Computed values

| Crystal | Space group | Case | Method | Remark | Result | observed |
|---|---|---|---|---|---|---|
| rhombohedral bismuth chromite (BiCrO3) | R32 | -1% uniaxial strain along [0001] | PBE0 | - | calculated band gap 2.88 eV | unstrained BiCrO3 (C2/c): band gap 2.7 eV (approximate value) |
| H3TeCCl3 | P21/c | -1% uniaxial strain along [010] | PET-MAD-S 1.6+D3(BJ) (machine-learned potential) | - | energy relative to the unstrained cell 0.022 meV/atom; uniaxial stress, positive in tension -0.071 GPa | - |
| L12 PtFe3 | - | at 9 GPa | GGA-PBE | - | lattice constant a 3.679 Å; density 12.10 g/cm³; mean distance to the nearest neighbour 2.601 Å; shortest distance from Fe to its first shell of neighbours 2.601 Å; longest distance from Fe to its first shell of neighbours 2.601 Å; change in volume -4.248 % | PtFe3 (L1_2 cubic, Pm-3m) at ambient pressure: a = 3.73 Å |
| rhombohedral ordered In0.5Ga0.5N | R3m | - | GGA-PBE | - | density 6.343 g/cm³; mean distance to the nearest neighbour 2.017 Å; lattice constant a 3.394 Å; lattice constant c 16.73 Å; mean distance from the N site to its 4 nearest neighbours 2.085 Å | - |
| monoclinic CuCo | P2/m | - | SevenNet-l3i5 (machine-learned potential) | - | volume 11.4 Å³ per atom | - |
| Cs2AuYI6 | P4/mmm | - | MACE-MPA-0 (machine-learned potential) | - | volume 47.4 Å³ per atom | - |
| monoclinic Pb7SnS2Se6 | Pm | - | rev-vdW-DF2 | - | density 7.666 g/cm³; mean distance to the nearest neighbour 2.991 Å; lattice constant a 4.333 Å; lattice constant b 4.304 Å; lattice constant c 24.47 Å; β of the conventional cell 90.01 ° | - |
| orthorhombic ordered PbTe0.5S0.5 | Fmmm | at 4 GPa | GGA-PBEsol | - | density of states within about 0.2 eV of the Fermi level 0.337 states/eV per atom | - |
| wurtzite copper monochloride | - | -1.6% uniaxial strain along [1-100] | GFN1-xTB (tight binding) | - | lowest optical phonon at the zone centre (negative if imaginary) 50.50 cm⁻¹ | - |
| GaTaGe2 | P63mc | - | r²SCAN | doubtful | density of states within about 0.2 eV of the Fermi level 0.254 states/eV per atom | - |
| tetragonal Zn2Ni4Rb2O7 | P42/mnm | - | PBE+U | - | formation energy -1.30 eV per atom | - |
| PbZnSeTe | R3m | - | GGA-PBEsol | - | hole mass (harmonic mean over directions) 0.355 m_e | - |
| orthorhombic Sn8AuPd | C222 | +1.6% uniaxial strain along [010] | MACE-MPA-0 (machine-learned potential) | - | energy relative to the unstrained cell 0.835 meV/atom; uniaxial stress, positive in tension 0.661 GPa | - |
| orthorhombic TiHfGe2Si2 | F222 | - | r²SCAN | - | volume 15.9 Å³ per atom | - |
| 2H-aluminium nitride | - | -0.8% biaxial strain in the (0001) plane | MEAM (force field) | without LO-TO splitting | highest zone-center phonon 819 cm⁻¹ | AlN (F-43m): highest zone-centre phonon 646 cm⁻¹ (film, infrared spectroscopic ellipsometry) |
| tetragonal ordered Mg0.5Zn0.5F2 | I41/amd | at 7.5 GPa | PBE+D3 | - | volume 9.9 Å³ per atom | - |